Computed values

Calculations on NaLiBe2N2 (Aea2) (compare: mixture) with LDA yield a V_LDA of 10.33 A^3/atom and an energy of formation ΔEf (DFT-LDA) of -0.920 eV/atom. Calculations on LiTi3O5 (Cm) (compare: mixture) with LDA yield a V_LDA of 9.14 A^3/atom, an energy of formation ΔEf (DFT-LDA) of -3.157 eV/atom and a largest atomic magnetic moment in the local density approximation of 0.00 μ_B. With LDA, we obtain for W3Ni3C (Fd-3m) (compare: mixture) a V_LDA of 11.54 A^3/atom and an energy of formation ΔEf (DFT-LDA) of -0.104 eV/atom. With LDA, we obtain for Sr5Sm2O8 (P-3m1) (compare: mixture) (remark: 4f levels left out) a V_LDA of 16.22 A^3/atom and an energy of formation ΔEf (DFT-LDA) of -3.211 eV/atom. Calculations on strontium zirconium selenide (SrZrSe3) (Pnma) (compare: elements) with LDA yield a V_LDA of 24.11 A^3/atom and an energy of formation ΔEf (DFT-LDA) of -1.660 eV/atom. Measurements on PdBi2 (I4/mmm) find a volume of 24.46 Å³/atom (diffraction). With LDA, we obtain for PdBi2 (Pa-3) (compare: structure) a V_LDA of 24.54 A^3/atom and an energy of formation ΔEf (DFT-LDA) of -0.225 eV/atom. Calculations on Co4ZnAl3 (Im-3m) (compare: mixture) with LDA yield a V_LDA of 10.89 A^3/atom and an energy of formation ΔEf (DFT-LDA) of -0.529 eV/atom. With LDA, we obtain for CaCu2S2 (I41/amd) (compare: structure) a V_LDA of 18.14 A^3/atom and an energy of formation ΔEf (DFT-LDA) of -0.924 eV/atom. Calculations on Hg4SeS3 (Pm) (compare: mixture) with LDA yield a V_LDA of 22.95 A^3/atom and an energy of formation ΔEf (DFT-LDA) of -0.135 eV/atom. With LDA, we obtain for YPtAl (P-62m) (compare: structure) a V_LDA of 18.78 A^3/atom and an energy of formation ΔEf (DFT-LDA) of -1.161 eV/atom. With LDA, we obtain for Li4Fe2Zr2O9 (Cmmm) (compare: mixture) a V_LDA of 10.46 A^3/atom, an energy of formation ΔEf (DFT-LDA) of -2.530 eV/atom and a largest atomic magnetic moment in the local density approximation of 3.35 μ_B. When MoB (I41/amd) is measured, the volume is 10.23 Å³/atom (diffraction) and the formation enthalpy is -104 kJ/mol, or -0.538 eV per atom (at 298 K). With LDA, we obtain for tetragonal molybdenum monoboride (compare: elements) a V_LDA of 9.99 A^3/atom and an energy of formation ΔEf (DFT-LDA) of -0.556 eV/atom. In experiments on NaAlSi2O6 (C2/c), the volume is 10.04 Å³/atom (194 K, diffraction) and the formation enthalpy is -719.87 kcal/mol (jadeite, 298 K). Calculations on jadeite (NaAlSi2O6) (compare: mixture) with LDA yield a V_LDA of 9.81 A^3/atom and an energy of formation ΔEf (DFT-LDA) of -3.110 eV/atom. With LDA, we obtain for MgNiF6 (R-3) (compare: mixture) a V_LDA of 10.25 A^3/atom and an energy of formation ΔEf (DFT-LDA) of -2.423 eV/atom. With LDA, we obtain for Tl2PbCdSe4 (C2) (compare: mixture) a V_LDA of 25.32 A^3/atom and an energy of formation ΔEf (DFT-LDA) of -0.326 eV/atom. When TaO2 (I41/a) is measured, the volume is 11.31 Å³/atom (diffraction). With LDA, we obtain for tantalum(IV) oxide (TaO2) (P21/c) (compare: mixture) a V_LDA of 11.25 A^3/atom and an energy of formation ΔEf (DFT-LDA) of -2.968 eV/atom. With LDA, we obtain for Sr4Lu6O13 (P21/m) (compare: mixture) a V_LDA of 13.54 A^3/atom and an energy of formation ΔEf (DFT-LDA) of -3.618 eV/atom. In experiments on Sr(N3)2 (Fddd), the formation enthalpy is 1.7 kcal/mol. With LDA, we obtain for strontium diazide (Sr(N3)2) (Fddd) (compare: mixture) a V_LDA of 13.79 A^3/atom and an energy of formation ΔEf (DFT-LDA) of -0.477 eV/atom. With LDA, we obtain for K2Be5C3N8 (Pmm2) (compare: mixture) a V_LDA of 13.14 A^3/atom and an energy of formation ΔEf (DFT-LDA) of -0.892 eV/atom. Calculations on Y2RuZn3 (R-3m) (compare: mixture) with LDA yield a V_LDA of 17.04 A^3/atom and an energy of formation ΔEf (DFT-LDA) of -0.409 eV/atom. Calculations on LuCuSe2 (P21/c) (compare: mixture) with LDA yield a V_LDA of 18.93 A^3/atom and an energy of formation ΔEf (DFT-LDA) of -1.164 eV/atom. Calculations on Ti2MoSi6 (C222) (compare: mixture) with LDA yield a V_LDA of 13.31 A^3/atom and an energy of formation ΔEf (DFT-LDA) of -0.645 eV/atom. Calculations on Sc3Pt3AlSi2 (P-62m) (compare: mixture) with LDA yield a V_LDA of 15.80 A^3/atom and an energy of formation ΔEf (DFT-LDA) of -1.230 eV/atom. Experiment gives BaHgSn (P63/mmc) a volume of 33.17 Å³/atom (diffraction). Calculations on BaHgSn (P63/mmc) (compare: mixture) with LDA yield a V_LDA of 31.28 A^3/atom and an energy of formation ΔEf (DFT-LDA) of -0.666 eV/atom. With LDA, we obtain for Hf9S (P-6m2) (compare: mixture) a V_LDA of 20.12 A^3/atom and an energy of formation ΔEf (DFT-LDA) of -0.317 eV/atom. With LDA, we obtain for BiGaO3 (Cm) (compare: mixture) a V_LDA of 12.43 A^3/atom and an energy of formation ΔEf (DFT-LDA) of -1.825 eV/atom. With LDA, we obtain for Li10Cu2BN5 (R-3m) (compare: mixture) a V_LDA of 9.33 A^3/atom and an energy of formation ΔEf (DFT-LDA) of -0.643 eV/atom. Calculations on PbBe(OH)4 (P21) (compare: mixture) with LDA yield a V_LDA of 8.46 A^3/atom and an energy of formation ΔEf (DFT-LDA) of -1.609 eV/atom. With LDA, we obtain for NaLa3CdO6 (R-3c) (compare: mixture) a V_LDA of 14.12 A^3/atom and an energy of formation ΔEf (DFT-LDA) of -2.951 eV/atom. With LDA, we obtain for SrCoOSe (P63mc) (compare: mixture) a V_LDA of 17.94 A^3/atom, an energy of formation ΔEf (DFT-LDA) of -1.551 eV/atom and a largest atomic magnetic moment in the local density approximation of 1.61 μ_B. Calculations on CaZrTeO6 (P312) (compare: mixture) with LDA yield a V_LDA of 13.14 A^3/atom and an energy of formation ΔEf (DFT-LDA) of -2.616 eV/atom. Calculations on KPbIF2 (I4mm) (compare: structure) with LDA yield a V_LDA of 22.65 A^3/atom and an energy of formation ΔEf (DFT-LDA) of -2.149 eV/atom.